DFT results

Heusler ScCu2In [Fm-3m]
functional: SevenNet-0 (machine-learned potential)
formation energy: -0.3 eV/atom

monoclinic Th2MnN3 [C2/m]
functional: r²SCAN
shortest distance from Mn to its first shell of neighbours: 1.904 Å
longest distance from Mn to its first shell of neighbours: 2.070 Å

TiW [Cmmm], -2% biaxial strain in the (001) plane
functional: GGA-PBEsol
lowest optical phonon at the zone centre (negative if imaginary): 152.6 cm⁻¹

rhombohedral Co2Ni3Cu2 [R3m], -3% biaxial strain in the (0001) plane, other dimensions held
functional: GGA-PBE
magnetic moment: 0.7 μB/atom

monoclinic Fe9Au2Ga10 [C2/m]
functional: GGA-PBE
formation energy: -0.1 eV/atom

monoclinic In2PAs [Pm], +0.5% biaxial strain in the (001) plane
functional: GGA-PBEsol
volume: 27 Å³/atom

hexagonal MnTe [P63/mmc], at 1 GPa
functional: vdW-DF
mean Fermi velocity: 3.078 10⁵ m/s
largest spin moment on one atom: 3.959 μB
expt.: MnTe (NiAs type, P63/mmc) at ambient pressure: ordered moment 5 μB (for Mn)

CoRuSi2 [P4mm], at 9 GPa
functional: GGA-PBE
lattice constant a: 3.038 Å
lattice constant c: 5.145 Å
density: 7.560 g/cm³
mean distance to the nearest neighbour: 2.311 Å
shortest distance from Ru to its first shell of neighbours: 2.392 Å
longest distance from Ru to its first shell of neighbours: 3.038 Å

rhombohedral GaAlO3 [R32], R32 order with 75% unlike pairs
functional: SevenNet-l3i5 (machine-learned potential)
energy relative to the R-3 order: 4.774 meV/atom

trigonal Sb2O3 [P-3m1]
functional: r²SCAN
density: 6.907 g/cm³
mean distance to the nearest neighbour: 2.241 Å
lattice constant a: 3.792 Å
lattice constant c: 5.627 Å
mean distance from the Sb site to its 4 nearest neighbours: 2.271 Å
expt.: Sb2O3 (valentinite, Pccn): density 5.67 g/cm³ (listed as specific gravity)

trigonal Al3NP2 [P3m1]
functional: PET-MAD-S 1.6 (machine-learned potential)
remark: without LO-TO splitting
highest zone-center phonon: 690 cm-1

stannite Cu2ZnSnSe4, on the lattice of Cu2CdSnSe4
functional: GGA-PBEsol
mean distance to the nearest neighbour: 2.468 Å
mean distance from the Zn site to its 4 nearest neighbours: 2.516 Å

orthorhombic Eu2Cu3As4 [Ibam]
functional: PBE+U
volume: 20 Å³/atom

cubic Li3Au [Fm-3m]
functional: GGA-PBEsol
density of states within about 0.2 eV of the Fermi level: 0.332 states/eV per atom
mean Fermi velocity: 7.100 10⁵ m/s
shear modulus (Hill average): 10.75 GPa
Young's modulus (Hill average): 29.45 GPa
elastic constant C11: 39.78 GPa
elastic constant C12: 36.40 GPa

trigonal Sn3Pb3Si2 [P3m1], +1% uniaxial strain along [1-100]
functional: GGA-PBE
volume: 35 Å³/atom

tetragonal HfO2 [P42/nmc], -1.5% uniaxial strain along [100]
functional: HSE06@PBE
calculated smallest direct gap: 6.454 eV
expt.: unstrained HfO2 (monoclinic, P21/c): smallest direct gap 5.61 eV (powder, 300 K, diffuse reflectance)